Calculated properties

r2SCAN+rVV10 run on Bi3Mg6InAl2Te6 (space group P31m) finished: formation enthalpy = -0.65 eV/atom
r2SCAN meta-GGA run on Cs₃Sc(BO₃)₂ (space group #4) finished: K0 = 27 GPa
r2SCAN meta-GGA run on Zn₄In₃AlP₄Te₄(101̄4) surface (space group #160), another cut finished: E_surf = 0.52 J m⁻²
r2SCAN+rVV10 run on cubic ZnIn₂S₄ (space group #227) finished: density = 4.72 g/cm3, decomposition energy ΔEd (compound minus competing phases) = -9 meV atom⁻¹, cohesive energy = 3.59 eV/atom [measured: density 4.74 g/cm³ (spinel, prepared at 40 kbar and 670 K, quenched)]
r2SCAN+rVV10 run on AuAsTe (space group C2/c) finished: cell volume per atom = 24.9 Å³/atom
r2SCAN meta-GGA run on Tl₄MgNb₂O₈ (space group #12) finished: calculated Kane energy parameter of the lowest vertical band-to-band transition = 0.23 eV
HSE06 hybrid DFT run on BeCrP₂O₇ (space group #4), temperature: 600 (remark: without scattering by spins) finished: phonon thermal conductivity in the direction of highest conductivity at 600 K from HSE06 Boltzmann transport calculations = 2.66 W m-1 K-1, directionally averaged lattice thermal conductivity κL of the isotopically pure crystal at 600 K from the HSE06 phonon BTE = 2.27 W m-1 K-1, lattice contribution to the a-axis thermal conductivity at 600 K (HSE06 + BTE) = 2.49 W m-1 K-1, lattice thermal conductivity along the b axis at 600 K from the Boltzmann transport equation with HSE06 = 2.26 W m-1 K-1, κL,c (600 K, BTE, HSE06) = 2.19 W m-1 K-1
r2SCAN meta-GGA run on ordered Ba₀.₅Ca₀.₅Ag₂(0001) surface (space group #191) finished: E_surf = 0.70 J m⁻²
r2SCAN meta-GGA run on FeCo₃Ga₄ (space group #123) finished: K0 = 159 GPa
r2SCAN meta-GGA run on PdBr₂ (space group #62) finished: formation enthalpy = -0.41 eV/atom [measured: PdBr2 (P21/c): formation enthalpy -25 kcal/mol]
r2SCAN meta-GGA run on Tc3CO (space group P-3m1) finished: density = 9.17 g/cm3, decomposition energy ΔEd (compound minus competing phases) = 20 meV atom⁻¹, cohesive energy = 6.38 eV/atom, density of states at the Fermi energy = 0.19 per eV per atom
r2SCAN+DMFT at 600 K with a fixed double counting run on D03 Fe₃Si, double counting: fixed, bands: r2scan, kelvin: 600 finished: relative resistivity variation (assumed scattering rate 1/τ → 0.1/τ) = 6 %, thermoelectric power factor S²σ of the paramagnetic phase at 600 K from DMFT = 0.9 μW/(cm K²), paramagnetic-state electron thermal conductivity at 600 K from dynamical mean-field theory = 8.8 W m-1 K-1
r2SCAN meta-GGA run on BeAl₂SiO₆ (space group #14) finished: formation enthalpy = -3.12 eV/atom
AMSET without the carriers' screening of phonons (r2SCAN's bands fitted to HSE06's, with spin-orbit coupling) run on Zn₃TeSe₂ (space group #9) finished: Seebeck coefficient calculated with AMSET at 900 K and an electron concentration of 10¹⁹ cm⁻³ = -194 μV/K, intrinsic electron–polar-phonon scattering rate at 900 K = 96.2 per ps, relative contribution of polar optical phonons to electron scattering in the pure crystal at 900 K = 94 %
HSE06 hybrid DFT run on Bi₂ZrO₄F₂ (space group #41) finished: formation enthalpy = -2.28 eV/atom
r2SCAN meta-GGA run on SrGaP (space group #62) finished: cell volume per atom = 25.6 Å³/atom
r2SCAN meta-GGA run on RaPb (space group #63) finished: modulus of elasticity in shear = 14 GPa, Young's modulus of elasticity = 34 GPa
r2SCAN meta-GGA run on MgInGaTe2Se2 (space group C2) finished: formation enthalpy = -0.76 eV/atom
HSE06 hybrid DFT run on chalcopyrite MgSiP₂ finished: calculated band gap = 2.00 eV [measured: band gap 2.34 eV (chalcopyrite, UV-vis-NIR transmittance)]
r2SCAN meta-GGA run on Mo₉TcGe₂B₄ (space group #8), no spin finished: cell volume per atom = 12.8 Å³/atom
DD-RSH-CAM run on Be₂Si₂C₃ (space group #119) finished: calculated band gap = 1.65 eV
r2SCAN+U run on Ca2VO4(O2) (space group P21/c) finished: net magnetization = 0.00 μB per atom
r2SCAN+U run on 2H-CuFeO₂ (space group #194) finished: density = 5.50 g/cm3, decomposition energy ΔEd (compound minus competing phases) = 12 meV atom⁻¹ [measured: CuFeO2 (delafossite, R-3m): density 5.41 g/cm³]
r2SCAN+rVV10 run on cristobalite-type BPO₄(100) surface (space group #82) finished: E_surf = 0.97 J m⁻²
r2SCAN meta-GGA run on CaNd₃Te₄ (space group #166) finished: cell volume per atom = 32.2 Å³/atom
r2SCAN+U run on AlIr₅V₆O₂₄ (space group #35) finished: K0 = 262 GPa
r2SCAN meta-GGA run on Al₂CTe (space group #92) finished: K0 = 89 GPa
r2SCAN meta-GGA run on chalcopyrite ZnSiP₂(110) surface (space group #122) finished: E_vac − E_VBM = 5.79 eV
r2SCAN meta-GGA run on LaNiGe2Si (space group I4mm) finished: net magnetization = 0.00 μB per atom
Boltzmann equation in PET-MAD, on a structure that the potential relaxed and DFT didn't run on ordered Ga₀.₂Al₀.₈N (space group #160), temperature: 300, grain: 20 finished: direction-averaged κL for 20 nm grains at 300 K from the phonon BTE with an MLIP = 22.12 W m-1 K-1
r2SCAN meta-GGA run on YZrO₃(011) surface (space group #5) finished: E_surf = 0.93 J m⁻²
r2SCAN meta-GGA run on Y₃AlTe₆ (space group #141) finished: net magnetization = 0.00 μB per atom